DFT results

* cubic hafnium(IV) nitride (space group I-43d): DFT (r2SCAN) calculated min. direct gap 1.358 eV [observed: band gap = 1.8 eV (at an unstated temperature, by x-ray absorption and emission)]
* Sc2GaN3 (space group I4/mmm): hybrid DFT (HSE06) calculated min. direct gap 1.573 eV
* C2H6Zn (space group P21/c), at 0.5 GPa: GLLB-SC calculated min. direct gap 7.354 eV
* MgCd3SeTe3 (space group R3m), +1.2% shear strain between [11-20] and [0001]: PBE0 calculated min. direct gap 2.310 eV
* Ir2MgTi (space group Fm-3m): hybrid DFT (HSE06) calculated min. direct gap 0.575 eV
* SnSi3 (space group P-4m2), at 2 GPa: WC (remark: doubtful: the gap is so narrow that the bands may be crossed or inverted) calculated min. direct gap 0.381 eV
* IrSbSe (space group P213), on the lattice of IrSbS: hybrid DFT (HSE06) calculated min. direct gap 2.156 eV
* F6InLa (space group Fm-3m): DFT (r2SCAN) calculated min. direct gap 7.015 eV
* NbSe4Tl3 (space group I-43m): hybrid DFT (HSE06) calculated min. direct gap 2.898 eV
* AgI2O6Rb (space group Pm), with the lattice vectors of RbKI2O6: DFT (r2SCAN) calculated min. direct gap 2.845 eV
* delafossite copper gallium oxide, external pressure of 7.5 GPa: DFT (r2SCAN) calculated min. direct gap 2.414 eV [observed: CuGaO2 (Pna21) at ambient pressure: band gap = 1.47 eV (powder, diffuse reflectance absorption edge)]
* Cd3MgS3Se (space group P3m1), external pressure of 1 GPa: DSH calculated min. direct gap 2.671 eV
* magnesium aluminate spinel: DD-RSH-CAM calculated min. direct gap 9.452 eV
* aluminum vanadate (space group P2/c): hybrid DFT (HSE06) calculated min. direct gap 2.880 eV
* In4PAsSb2 (space group Pmm2): hybrid DFT (HSE06) calculated min. direct gap 0.309 eV
* AsLiO4Zn (space group I-4): r²SCANh calculated min. direct gap 5.053 eV